crystal, symmetry, system, experiment, method, volume [A^3/atom]
Ba3ZnP2S, P4/mmm, at 1 GPa, -, PET-MAD-S 1.6 (machine-learned potential), 32.5
MoCu, P4/mmm, -, -, DFT-LDA, 13.1
ordered Mg0.5Zn0.5F2, I41/amd, at 2.5 GPa, -, PBE+D3, 10.3
Ni6BSi2, P-62m, -, volume = 10.38 Å³/atom (diffraction), DFT (PBEsol), 10.0
ordered WS0.25Se1.75, P3m1, uniaxial [11-20] strain of -3%, -, GFN1-xTB (tight binding), 18.1
Mg4As2O9, P-3, P-3 order with 25% unlike pairs, -, DFT (PBE), 12.4
Mo4GaSe8, F-43m, -, "volume = 20.42 Å³/atom (300 K, diffraction)", MACE-MPA-0 (machine-learned potential), 21.0
ordered Cd0.5Zn0.5Se, P3m1, -, -, DFT (PBE), 26.5
ScIn3O6, Cm, -, -, MACE-MPA-0 (machine-learned potential), 13.4
SrMg2Bi2, P-3m1, uniaxial [11-20] strain of +2.4%, -, LAK, 34.0
RuIrPtNi, Pmmm, -, -, SevenNet-0 (machine-learned potential), 13.8
TiZrO4, Cmmm, -, -, MACE-MPA-0+D3(BJ) (machine-learned potential), 11.8